Calculated properties

SevenNet-0+D3(BJ) (machine-learned potential) predicts that H₁₂CuGeN₂O₆ [P1̄, no. 2] (remark: doubtful: it relaxed to a cell whose proportions differ from the given one's by over 8%) has a formation energy from the elements of -0.9 eV per atom.
When BaSnO3 (Pm-3m) is measured, the smallest direct gap is 3.1 eV (cubic perovskite, single crystal, optical transmission). optB88-vdW predicts that cubic BaSnO₃ [Pm3̄m, no. 221] has a theoretical min. direct gap of 0.706 eV.
PBEsol gives InAlP₂ [P4̄m2, no. 115] (biaxially strained by +2% in the (001) plane) a cell volume per atom of 23 Å³ per atom.
PET-OMat-S+D3(BJ) (machine-learned potential) predicts that W₂S₃Te [Imm2, no. 44] (under uniaxial strain of +1% in the [100] direction) has a strain energy of 0.989 meV/atom and a uniaxial tensile stress (negative in compression) of 1.615 GPa.
HSE06@PBE gives InAl₃N₄ [Cm, no. 8] (+1% uniaxial deformation along [001], cell otherwise fixed) a theoretical min. direct gap of 3.410 eV.
r2SCAN gives MgZn₄O₅ [Imm2, no. 44] (under uniaxial strain of +2.4% in the [010] direction) a cell parameter a of 3.245 angstrom, a lattice parameter b of 16.51 angstrom, a c-axis lattice parameter of 4.444 angstrom, a volumetric mass density of 5.102 g/cm^3, an average nearest-neighbor distance of 1.974 angstrom and a shortest O–neighbor distance in the first coordination shell of 1.958 angstrom.
PBE predicts that ZrCr₆Ga₂Al₄ [Immm, no. 71] has a formation energy from the elements of -0.1 eV per atom.
r2SCAN predicts that SnPtS₃Se [Ima2, no. 46] has a cell parameter a of 7.523 angstrom, a lattice parameter b of 10.23 angstrom, a c-axis lattice parameter of 7.195 angstrom, a volumetric mass density of 5.865 g/cm^3 and an average nearest-neighbor distance of 2.447 angstrom.
PBE gives TaAlCo₄ [F4̄3m, no. 216] a near-Fermi-level density of states (DOS, window half-width ≈ 0.2 eV) of 1.229 states/eV per atom.
SevenNet-l3i5+D3(BJ) (machine-learned potential) gives BaMgTi₂O₆ [R3m, no. 160] a formation energy from the elements of -2.9 eV per atom.
HSE06@PBE gives NaLaZr₂O₆ [Imm2, no. 44] (+2% uniaxial deformation along [010], cell otherwise fixed) a theoretical min. direct gap of 5.851 eV.
PW91 gives LiMgPt₄ [P6̄, no. 174] (+3.6% (0001) biaxial strain, out-of-plane dimension fixed) a near-Fermi-level density of states (DOS, window half-width ≈ 0.2 eV) of 0.569 states/eV per atom, a strain energy of 42.43 meV/atom and an average in-plane normal stress (+ tensile, − compressive) of 11.13 GPa.
GW (G₀W₀@PBE) predicts that InBN₂ [R3m, no. 160] (pressurized to 10 GPa) has a theoretical min. direct gap of 1.692 eV.
PBEsol gives MoW₃ [P2/m, no. 10] (remark: doubtful: it includes the strain energy of another functional's geometry) a formation energy from the elements of 0.0 eV per atom.
PET-OMAD-S (machine-learned potential) predicts that a 2D sheet of MoReSe₄ (-0.5% in-plane biaxial strain) has a strain energy of 0.645 meV/atom and a mean in-plane 2D stress (positive = tensile) of -0.678 N/m.
PBE gives TiTa2Si6 [C222] (-2% uniaxial strain along [010]) a cell volume per atom of 14 Å³ per atom.
Measurements on LiF (Fm-3m) find a band gap of 13.7 eV (rock salt, mostly low-temperature values). HSE06@PBE gives griceite (LiF) a theoretical min. direct gap of 11.44 eV.
As measured, TiCu (P4/mmm) has a volume of 14.08 Å³/atom (diffraction). SevenNet-l3i5 (machine-learned potential) gives TiCu [P6̄m2, no. 187] a cell volume per atom of 15 Å³ per atom.
PET-MAD-S 1.6 (machine-learned potential) predicts that Ti₄TaC₂N₃ [R3m, no. 160] has a cell volume per atom of 10 Å³ per atom.
MACE-MPA-0 (machine-learned potential) predicts that NbTiN₂ [P4/mmm, no. 123] (+2% (100) biaxial strain, out-of-plane dimension fixed) has a strain energy of 15.09 meV/atom and an average in-plane normal stress (+ tensile, − compressive) of 11.11 GPa.
LDA gives monoclinic InSe [C2/m] a cell volume per atom of 25 Å³ per atom.
vdW-DF-C09 predicts that CdSiAsCl [P3m1, no. 156] (pressurized to 2 GPa) has a cell volume per atom of 24 Å³ per atom.
PBE predicts that Ru₂GeSi [P2₁/m, no. 11] has a cell volume per atom of 14 Å³ per atom.
PBE predicts that monoclinic ZrO2 [P21/c] (+2% uniaxial strain along [010]) (remark: doubtful: it includes the strain energy of another functional's geometry) has a strain energy of 1.795 meV/atom.